[r²SCAN] thoreaulite (SnTa2O6), +1% [010] uniaxial strain: volume per atom = 13.0 Å³/atom; vs measured: unstrained SnTa2O6 (Cc): volume = 12.85 Å³/atom (diffraction)
[PET-OMat-S (machine-learned potential)] ScB2C in Pmma: volume per atom = 9.8 Å³/atom
[PBEsol] Ni2OCl2 in I41/amd, No. 141: volume per atom = 16.0 Å³/atom
[r²SCAN] Ir2SrSi2 in I4/mmm, No. 139, +3% [100] uniaxial strain: volume per atom = 18.1 Å³/atom
[MACE-MPA-0 (machine-learned potential)] Cu4P3S4 in P-1, No. 2, -0.8% (001) biaxial strain: volume per atom = 18.9 Å³/atom
[r²SCAN] gamma-TaNO, +1.6% (100) biaxial strain: volume per atom = 13.7 Å³/atom; vs measured: unstrained TaNO (C2/m): volume = 13.51 Å³/atom (diffraction)
[r²SCAN] Mg7SnS6Se2 in P3m1, No. 156: volume per atom = 24.6 Å³/atom
[PBEsol] AuNi3 in Pm-3m, No. 221: volume per atom = 12.1 Å³/atom
[rVV10] C3H3FN2O3 in P21/m: volume per atom = 10.6 Å³/atom
[r2SCAN+rVV10] Hg3Mg2Te5 in I-4m2, No. 119: volume per atom = 34.3 Å³/atom
[SevenNet-0 (machine-learned potential)] TaMg2S3 in P-3m1, No. 164: volume per atom = 16.8 Å³/atom
[vdW-DF-cx] BaCrPO6 in P312: volume per atom = 12.8 Å³/atom
[PBEsol] AlIn4PSb4 in R3m, No. 160: volume per atom = 31.6 Å³/atom
[r²SCAN] Cu2CdSiTe4 in Fmm2: volume per atom = 28.0 Å³/atom
[PBEsol] TiHf3O8 in Pmmm, No. 47, at 3 GPa: volume per atom = 10.2 Å³/atom
[PBEsol] CsRb2I3Br6 in C2/m: volume per atom = 37.2 Å³/atom
[PET-OMAD-S (machine-learned potential)] Al4NPAs2 in P3m1, No. 156: volume per atom = 18.9 Å³/atom
[vdW-DF3-opt2] Hg2MgS2Se in I4mm, No. 107: volume per atom = 21.3 Å³/atom
[PET-OMat-S (machine-learned potential)] CrMo2W2N5 in P3m1, No. 156, -1.5% [0001] uniaxial strain: volume per atom = 9.9 Å³/atom
[LDA] CH3Cl in Cmc21, No. 36, at 6 GPa: volume per atom = 8.1 Å³/atom
[GFN1-xTB (tight binding)] AlPd8 in I4/mmm, No. 139: volume per atom = 15.4 Å³/atom
[SevenNet-0 (machine-learned potential)] Al4NiTi in P-1, No. 2: volume per atom = 15.2 Å³/atom
[r²SCAN] Sn7Si2C in R3m, No. 160: volume per atom = 28.7 Å³/atom
[PBEsol] MnAg2Sr2O2Se2 in I4/mmm, No. 139: volume per atom = 17.7 Å³/atom